formula, space group, system, functional, result, observed
LuFe2O4, R-3m, -, r²SCAN0, spin moment of Fe 3.75 μB, -
sursassite (Mn2Al3Si3O11(OH)3), -, -, DFT-PBE, isotropic shear modulus 71.2 GPa; isotropic Young's modulus 180 GPa; isotropic Poisson's ratio 0.260; elastic constant C11 197 GPa; elastic constant C12 82.2 GPa; elastic constant C13 75.6 GPa, -
CsCl-type thallium monoiodide, -, -, rVV10, formation energy -0.64 eV/atom, "TlI (Cmcm): formation enthalpy -123.8 kJ/mol, or -0.6416 eV/atom (298 K)"
gamma-disilver tungstate, -, -, DFT-PBEsol, lattice constant a 9.269 Å, a = 9.35 Å (powder)
terbium(III) phosphate, I41/amd, -, "vdW-DF2, Reuss's bound, as under hydrostatic pressure", bulk modulus 130 GPa, -
wurtzite gallium mononitride, -, -, AM05, formation energy -0.52 eV/atom, "formation enthalpy -130 kJ/mol, or -0.67 eV per atom (a quantity whose measured values have been debated)"
FeB-type titanium monoboride, -, -, vdW-DF2, net magnetic moment 0.00 μB/atom, -
CaSnSiO5, C2/c, -, hybrid DFT (HSE06), static dielectric constant 16.5, "static permittivity 11.4 (polycrystal, microwave dielectric measurement)"
B2 ScPt, Pm-3m, -, revTPSS, lattice constant a 3.268 Å, a = 3.27 Å (diffraction)
zincblende zinc monoselenide, -, -, rev-vdW-DF2, elastic constant C33 81.9 GPa; elastic constant C44 37.6 GPa; elastic constant C66 37.6 GPa, C44 44.1 GPa (cubic ZnS structure)
Ag2Nb(S2)(P2S6), Pnma, -, optB86b-vdW, formation energy -0.41 eV/atom, -
1T-ZrSe2, P-3m1, on the r2SCAN+rVV10 structure, evGW0, calculated band gap 1.30 eV, band gap 1.1 eV (1T)
double perovskite lanthanum magnesium titanate, -, -, SCAN, lattice constant a 5.545 Å; lattice constant b 5.571 Å; lattice constant c 9.603 Å; cell angle β 125.19 degrees, "a = 5.564 Å (powder XRD, on the paper's own axes)"
vysotskite (palladium monosulfide), -, -, HSE06+D3, calculated band gap 0.90 eV, band gap 1.6 eV
yttrium monoaluminate, Pnma, -, "PET-OMat, Reuss's bound at 300 K, on a structure that the potential relaxed and DFT didn't", bulk modulus 182 GPa, "bulk modulus 192 GPa (GdFeO3-type perovskite, isothermal, from high-pressure compression)"
NaYbS2, R-3m, -, r²SCAN+D3, calculated band gap 0.00 eV, band gap 2.7 eV (optical absorption)